With r2SCAN+rVV10, we obtain for LaRu4Sb12 (Im-3) an atomic volume of 23.8 Å3/atom.
With HSE06+D3, we obtain for C₆Br₄O₆Ru₂ (C2/m, #12) (P = 2 GPa) an atomic volume of 17.8 Å3/atom.
With Stillinger-Weber (force field), we obtain for ordered ZnS₀.₅Se₀.₂₅Te₀.₂₅ (Fmm2, #42) an atomic volume of 22.8 Å3/atom.
Calculations on TlCuCdS₂ (P2/c, #13) with DFT (PBEsol) yield an atomic volume of 23.8 Å3/atom.
Calculations on ordered Cs₀.₅Rb₁.₅PBr₅ (Pmm2, #25) (P = 0.5 GPa) with MACE-MPA-0 (machine-learned potential) yield an atomic volume of 37.5 Å3/atom.
With DFT (PBEsol), we obtain for HoSb₂O₄Cl (P4/mmm, #123) an atomic volume of 15.2 Å3/atom.
Calculations on PbGe₄SiN₈ (I-4, #82) (uniaxially strained by -0.8% along [001]) with DFT (r2SCAN) yield an atomic volume of 11.9 Å3/atom.
Calculations on Cs₃RbOI₂ (Immm, #71) (-1% (001) biaxial strain) with DFT (LDA) yield an atomic volume of 40.2 Å3/atom.
With DFT (r2SCAN), we obtain for W (Fm-3m) an atomic volume of 16.3 Å3/atom. When W (Im-3m) is measured, the volume is 15.85 Å³/atom (diffraction).
With PET-OMAD-S (machine-learned potential), we obtain for Co₃Ni₃Ge₂Si₄ (Pm, #6) (P = 16 GPa) an atomic volume of 10.7 Å3/atom.
With DFT (LDA), we obtain for TlCrF6 (R-3) (-0.75% biaxial strain in the (0001) plane) an atomic volume of 12.3 Å3/atom.
With DFT (PBEsol), we obtain for Ti₂WPt₃ (P3m1, #156) (P = 9 GPa) an atomic volume of 14.7 Å3/atom.
With r2SCAN+D3(BJ), we obtain for Hf₂ZrSe₄Te₂ (Cm, #8) an atomic volume of 27.3 Å3/atom.
With PET-OMat-S (machine-learned potential), we obtain for Pt₂In (P6₃/mmc, #194) (P = 5 GPa) an atomic volume of 16.9 Å3/atom.
With DFT (r2SCAN), we obtain for Cs₂PoI₆ (Fm-3m, #225) an atomic volume of 48.0 Å3/atom. Experiment gives Cs2PoI6 (Fm-3m) a volume of 45.52 Å³/atom (diffraction).
Calculations on beta-aluminium titanate (Cmcm, #63) (-2.4% (001) biaxial strain) with SevenNet-0 (machine-learned potential) yield an atomic volume of 10.2 Å3/atom.